- diboron trioxide-I, uniaxially strained by +1.5% along [0001]: PBEsol energy relative to the unstrained cell 0.056 meV/atom, uniaxial stress, positive in tension 0.706 GPa
- niobium hemicarbide (P$\bar{3}$m1), biaxially strained by +2% in the (11$\bar{2}$0) plane: r2SCAN lattice constant a 3.171 Å, lattice constant c 5.082 Å, density 7.544 g/cm³, mean distance to the nearest neighbour 2.198 Å, shortest distance from Nb to its first shell of neighbours 2.198 Å, longest distance from Nb to its first shell of neighbours 2.238 Å [lab value: unstrained Nb2C (Mo2C type, P-3m1): density 7.85 g/cm³ (x-ray); unstrained Nb2C (Mo2C type, pseudohexagonal, P-3m1): a = 3.128, c = 4.974 Å]
- Zn$_{2}$Mg$_{2}$SiGeO$_{8}$ (Cm), under 16 GPa: TPSS hole mass (harmonic mean over directions) 1.674 m_e
- Ir4AgCu (Amm2), -2.4% uniaxial strain along [010]: HSE06 computed band gap 0.0 eV
- WTl$_{3}$O$_{3}$F$_{3}$ (R3), under 4 GPa: AM05 electron effective mass 0.66 m_e
- Ni$_{4}$RhTa (F$\bar{4}$3m): r2SCAN formation energy -0.3 eV/atom
- C$_{14}$H$_{14}$N$_{4}$O$_{4}$ (P$\bar{1}$): r2SCAN+D3(BJ) computed band gap 1.9 eV
- Sn$_{4}$Y$_{6}$CdMg (P4/mmm): PBEsol (remark: doubtful: the cell is unstable against strain in DFT) elastic constant C11 43.14 GPa, elastic constant C12 83.37 GPa, elastic constant C13 56.88 GPa, elastic constant C33 75.92 GPa, elastic constant C44 4.23 GPa
- C$_{22}$H$_{32}$Te$_{4}$ (P$\bar{1}$): r2SCAN+D3(BJ)-ATM volume 10 Å³/atom
- IrU (P2$_{1}$/c), [010] axis strained by +4.5%, remaining dimensions unchanged: PBEsol computed band gap 0.0 eV [lab value: unstrained IrU (P21/c): band gap 0 eV (a metal, no gap)]
- Pt$_{2}$Co$_{3}$Si$_{5}$ (C2/m): r2SCAN formation energy -0.2 eV/atom
- Hf2NbCo9 (R-3m), on the lattice of Hf2ZrCo9: PBEsol density of states within about 0.4 eV of the Fermi level 1.438 states/eV per atom